Calculated properties

SnSi₂GeO₈ [Pmmm] by MACE-MPA-0 (machine-learned potential) => bulk modulus B 221 GPa
Y6Sc6In3Si2N13 [P1], far pair by CHGNet 0.3.0 (machine-learned potential) => pairwise interaction energy ΔE_int (positive = repulsive) -0.288 eV
Pb5Se3Te2 [C2/m], (100) surface, 19.4 Å film by PW91 => CBM depth below vacuum 4.2 eV
Nb₃TaBi₂Ge₄Sb₂ [I4mm] by PBEsol => crystal density 10.15 g/cm^3, average nearest-neighbor distance 2.755 Å, cell parameter a 5.288 Å, unit-cell edge length c 16.52 Å, mean interatomic distance between niobium and its 9 nearest neighbouring atoms 2.846 Å, mean interatomic distance between tantalum and its 9 nearest neighbouring atoms 2.839 Å
Nb2O5 [Pbam] by HSE06@PBE => theoretical largest Eg near the Fermi energy 4.366 eV, theoretical E_LUMO − E_HOMO 4.366 eV; vs expt.: Nb2O5 (phase not stated): band gap 3.4 eV (approximate)
ZrHfGe₂O₈ [I4̄m2] by PBE => formation energy from the elements -2.5 eV/atom
Pt₂TiZrSe₄Te₄, nanosheet by rSCAN (remark: doubtful: it includes the strain energy of another functional's geometry) => mixing enthalpy ΔH_mix with respect to TiPtSe₂Te₂ and ZrPtSe₂Te₂ in the same 2D structure 3.333 meV/atom
ZnO (101̄0) surface, 5.7 Å slab by PBE => surface energy 0.8 J/m2
Si6GeC2Sn3 [Cm] by rev-vdW-DF2 => theoretical VBM–CBM gap 0.0 eV
ZnMg₄O₅ (100) surface [C2/m], 4.3 Å slab by PBEsol => CBM depth below vacuum 3.8 eV
AlIn₂PAs₂ (112̄0) surface [P3m1], 8.4 Å slab by revPBE => CBM depth below vacuum 3.8 eV
Al₃GaN₄ [Pmc2₁], In substituting for Al (In_Al) (site 1 of 3), substitution level 1/12 by PBE => theoretical largest Eg near the Fermi energy 2.932 eV, theoretical E_LUMO − E_HOMO 2.932 eV; vs expt.: Al0.75Ga0.25N (alloy, wurtzite, P63mc): band gap 5.25 eV (film, 300 K, deep-UV photoluminescence)
BiNbLi₂O₆ [R3̄] by PBE => theoretical largest Eg near the Fermi energy 1.553 eV, theoretical E_LUMO − E_HOMO 1.553 eV
hexagonal BiNa₃ (0001) surface [P6₃/mmc], 9.6 Å slab by SevenNet-l3i5 (machine-learned potential) => surface energy 0.2 J/m2
PbF₂ (111) surface [Fm3̄m], 10.4 Å slab by PBE => ionisation energy 6.7 eV
BN (110) surface [F4̄3m], 3.8 Å slab by PBEsol => CBM depth below vacuum 5.9 eV; vs expt.: BN (cubic, F-43m): electron affinity -0.3 eV
Si₂CGe (100) surface [Pmn2₁], 6.5 Å slab by PBE => ionisation energy 5.1 eV
MnP-type PtSi (010) surface, 10.8 Å slab by PBEsol => work function φ 5.0 eV; vs expt.: PtSi (Pnma): work function 4.97 eV
Sn₂AsI (112̄0) surface [R3̄m], 8.5 Å slab by LDA => DOS within ~0.2 eV of EF 0.157 states/eV per atom
Si (111) surface, 15.7 Å slab, dangling bonds saturated with H by PBEsol => surface energy referenced to the bulk and molecular H₂ 0.148 J/m2
BiSbSTe₂ [R3m], nanosheet, 1-layer by PBE0@PBE => theoretical direct band gap 2.097 eV
GeTe, slab model of the (112̄0) surface, ~10 Å thick, outermost Ge replaced by Pb by PBE0@PBE (remark: doubtful: the step to a band edge, which was taken from another method's bands, may not hold here) => theoretical direct band gap 1.182 eV
TiZrO₄ (010) surface [Pc], 15.0 Å slab by PBE => ionisation energy 7.2 eV
AlInCu₂O₄ [C2/m] by PBEsol => cell parameter a 11.50 Å, length of lattice vector b 3.048 Å, unit-cell edge length c 5.410 Å, crystal density 5.889 g/cm^3, average nearest-neighbor distance 1.884 Å, ∠(a, c) of the conventional cell 98.26 °